{"formula": "Zr₂WNi", "sg": "#123", "xc": "LAK", "computed E_gap [eV]": 0.0}
{"formula": "AlBP2", "sg": "P-4m2", "case": "-1% uniaxial strain along [110]", "xc": "r2SCAN0", "computed E_gap [eV]": 2.1}
{"formula": "Ba₂HfSe₄", "sg": "#139", "xc": "mBJ", "computed E_gap [eV]": 1.0}
{"formula": "In₃Ir₂Ag", "sg": "#123", "xc": "DFT (r2SCAN)", "computed E_gap [eV]": 0.0}
{"formula": "Zr₄NiPd", "sg": "#123", "xc": "WC", "computed E_gap [eV]": 0.0}
{"formula": "Pd₃Au", "sg": "#166", "xc": "DFT (LDA)", "computed E_gap [eV]": 0.0}
{"formula": "W3Nb", "sg": "Ama2", "xc": "PBEsol+DMFT", "computed E_gap [eV]": 0.0}
{"formula": "CsRbLi₄Br₆", "sg": "#12", "xc": "hybrid DFT (HSE06)", "computed E_gap [eV]": 5.4}
{"formula": "SnSi3", "sg": "P-3m1", "case": "+1.5% uniaxial strain along [0001]", "xc": "PBE0", "computed E_gap [eV]": 1.0}
{"formula": "WSTe", "sg": "#160", "case": "-1.5% (0001) biaxial strain, out-of-plane dimension fixed", "xc": "DD-RSH-CAM", "computed E_gap [eV]": 1.0}
{"formula": "CsC₂O₂", "sg": "#12", "xc": "DD-RSH-CAM", "computed E_gap [eV]": 6.2}
{"formula": "Ti5In", "sg": "P-62m", "case": "+1% biaxial strain in the (0001) plane", "xc": "hybrid DFT (HSE06)", "computed E_gap [eV]": 0.0}
{"formula": "Sc₂SiGeO₇", "sg": "#8", "xc": "MN12-SX", "computed E_gap [eV]": 6.7}
{"formula": "Rb2SF4Br2", "sg": "I4/mmm", "xc": "SCAN0", "computed E_gap [eV]": 2.7}
{"formula": "ordered KSi₀.₅Ge₀.₅H₃", "sg": "#6", "xc": "r2SCANh+SOC", "computed E_gap [eV]": 3.0}
{"formula": "α-Si₃N₄", "sg": "#159", "case": "+1.5% equibiaxial strain in (112̄0)", "xc": "hybrid DFT (HSE06)", "computed E_gap [eV]": 6.2, "measured": "unstrained Si3N4 (P31c): optical gap = 5.6 eV (powder, diffuse reflectance edge)"}